First-principles data

Task: estimate the DFT (LDA) result for NbWFe2Co8 (P-4m2) (1 + 1 superlattice).
Answer: net spin moment 0.84 μB/atom

Q: What does PBEsol+SOC give for CoNiGa2 (P4/mmm) (3 + 3 superlattice)?
A: The net spin moment is 0.04 μB/atom.

Q: What does hybrid DFT (HSE06) give for NdSeF (P4/nmm)?
A: The net spin moment is 1.00 μB/atom.

Q: What does MVS give for MgMnSe2 (P4/nmm) (4 + 4 superlattice) (remark: not the ground state)?
A: The net spin moment is 1.25 μB/atom.

Q: What does DFT (r2SCAN) give for Sc$_{4}$CoZnAl$_{2}$ (R$\bar{3}$m)?
A: The net spin moment is 0.08 μB/atom.

Q: What does DFT (r2SCAN) give for MnNiN (P2/m) (1 + 1 superlattice)?
A: The net spin moment is 0.69 μB/atom.

Task: estimate the DFT (LDA) result for NpAl2 (P6/mmm).
Answer: net spin moment 1.07 μB/atom
Experimentally, NpAl2 (Fd-3m) has a saturation moment per atom of 0.4033 μB (bulk magnetization).

Task: estimate the DFT-PBEsol result for Fe$_{4}$Co$_{2}$MnNi (Pmmm) (1 + 1 superlattice) (remark: doubtful).
Answer: net spin moment 1.20 μB/atom

Task: estimate the rev-vdW-DF2+SOC result for HfTiI$_{5}$Br (Cm) (1 + 1 superlattice) (remark: doubtful: the k-mesh, or the interpolation on it, may be too coarse).
Answer: net spin moment 0.10 μB/atom

Task: estimate the DFT (r2SCAN) result for Co$_{2}$PtPdCuSi (Pmm2) (3 + 3 superlattice).
Answer: net spin moment 0.46 μB/atom

Q: What does optB88-vdW+SOC give for Pt$_{4}$CoNi (P4/nmm)?
A: The net spin moment is 0.60 μB/atom.

Task: estimate the DFT-PBEsol result for MnVRh$_{2}$ (P4/mmm) (2 + 2 superlattice) (remark: not the ground state).
Answer: net spin moment 0.43 μB/atom

Task: estimate the DFT-PBEsol result for La$_{2}$AlFeO$_{6}$ (Fm$\bar{3}$m) (1 + 1 superlattice) (remark: doubtful: the run may have ended in a false, metastable or unconverged electronic or spin state).
Answer: net spin moment 0.34 μB/atom

Task: estimate the DFT (LDA) result for BaSrFeRuO6 (R-3m) (2 + 2 superlattice).
Answer: net spin moment 0.60 μB/atom

Q: What does MGGAC give for PrSCl (P4/nmm)?
A: The net spin moment is 0.67 μB/atom.

Task: estimate the MGGAC result for CoPt$_{2}$NiAl$_{4}$ (Pmmm).
Answer: net spin moment 0.18 μB/atom

Q: What does DFT (r2SCAN) give for MnCoPtGa (F$\bar{4}$3m)?
A: The net spin moment is 1.27 μB/atom.

Task: estimate the DFT-PBEsol result for Fe$_{2}$ZnSi (P4/mmm).
Answer: net spin moment 0.34 μB/atom

Task: estimate the DFT-PBEsol result for GdYRu$_{2}$Pd$_{2}$ (Pmma) (2 + 2 superlattice).
Answer: net spin moment 1.17 μB/atom

Q: What does DFT (r2SCAN) give for RbGdSeS (P2/m)?
A: The net spin moment is 1.75 μB/atom.

Q: What does DFT-PBEsol give for TaNbRu$_{2}$Co$_{2}$Al$_{2}$ (P$\bar{4}$m2) (1 + 1 superlattice)?
A: The net spin moment is 0.24 μB/atom.

Q: What does BEEF-vdW give for a sheet of Mn2Ga2Se5 (remark: not the ground state)?
A: The net spin moment is 1.08 μB/atom.

Task: estimate the DFT (LDA) result for UAsSe (P4/nmm).
Answer: net spin moment 0.73 μB/atom
When it is measured, the saturation moment per atom is 0.43 μB (4.2 K, spontaneous moment from easy-axis magnetisation).

Q: What does DFT (r2SCAN) give for Ti$_{2}$AgAu (P2/m) (4 + 4 superlattice)?
A: The net spin moment is 0.62 μB/atom.

Task: estimate the DFT-PBEsol result for Ir3PtCoNi (Pc) (2 + 2 superlattice).
Answer: net spin moment 0.47 μB/atom

Task: estimate the vdW-DF-cx result for CoNiCuSn (Amm2) (1 + 1 superlattice).
Answer: net spin moment 0.00 μB/atom

Q: What does DFT-PBEsol give for Sr$_{2}$MnZnO$_{2}$SeS (P3m1) (1 + 1 superlattice)?
A: The net spin moment is 0.62 μB/atom.

Task: estimate the optPBE-vdW result for CrFeIr$_{6}$ (P4/mmm) (1 + 1 superlattice).
Answer: net spin moment 0.51 μB/atom

Task: estimate the HISS result for tetrataenite (NiFe).
Answer: net spin moment 1.88 μB/atom
As measured, NiFe (alloy, Fm-3m) has a saturation moment per atom of 1.64 μB (magnetic induction).

Task: estimate the SCAN+rVV10 result for Nb$_{4}$Mn$_{3}$Fe (Pmmm).
Answer: net spin moment 0.15 μB/atom

Q: What does DFT (LDA) give for FePtNi2 (I-4m2)?
A: The net spin moment is 1.09 μB/atom.

Q: What does EV93 give for YCoBi2 intermetallic (P4/nmm)?
A: The net spin moment is 0.24 μB/atom.